Formula, Space group, Case, Functional, Remark, Result, lab value
demicheleite-(I) (BiSI), -, -, "HSE06, corrected for spin-orbit coupling", it relaxed far from the starting structure, energy of formation -0.3 eV per atom, "formation enthalpy -121.2 kJ/mol (powder, 298 K, EMF with an ionic-liquid electrolyte)"
huanzalaite (WMgO4), -, at the r2SCAN+D4 geometry, DFT (r2SCAN), "of the electrons alone, at long wavelengths", refractive index 2.03; birefringence 0.212, "refractive index 1.988 (at 633 nm, least principal value, prism coupler)"
L21 SnNiCu2, -, -, r2SCANh, -, lattice constant a 5.991 Å, a = 5.966 Å
rhombohedral BiTlS2, "R-3m, no. 166", cell and ions relaxed in r2SCAN+rVV10, G0W0@HSE06, -, theoretical least direct gap 0.99 eV, band gap 0.4 eV
cubic GdB6, "Pm-3m, no. 221", -, DFT (r2SCAN), -, lattice constant a 4.104 Å, "a = 4.108 Å (cubic, CsCl type)"
orthorhombic Lu7CsSe11, "Cmce, no. 64", -, hybrid DFT (HSE06), -, theoretical band gap 2.4 eV, -
monoclinic Ga2BaGe2O8, "P21/c, no. 14", -, PBE+D3, -, volume 16 Å³ per atom, volume 15.61 Å³/atom (diffraction)
Sr2(VO)3(SeO3)5, Pnma, -, DFT (r2SCAN), -, energy of formation -1.8 eV per atom, -